Calculated properties

Within r2SCAN+U, Cl2 H1 Ti1 (C2/m, No. 12) is found to have an atomic volume of 20 Å³ per atom.
B1 La1 Li2 O4 (I4̄2m, No. 121) was studied in r²SCAN, where its atomic volume equals 10 Å³ per atom.
Within GGA-PBE, C14 ScFe₂ (P6₃/mmc, No. 194) is found to have a net spin moment of 0.9 Bohr magnetons per atom. When it is measured, the net moment is 0.773 μB/atom (at 4 K, from magnetisation isotherms, on a powder).
B2 KCl was studied in r2SCAN+rVV10, where its E_form equals -2.3 eV atom⁻¹. When KCl (NaCl type, Fm-3m) is measured, the formation enthalpy is -104.4 kcal/mol, or -2.264 eV/atom (298 K).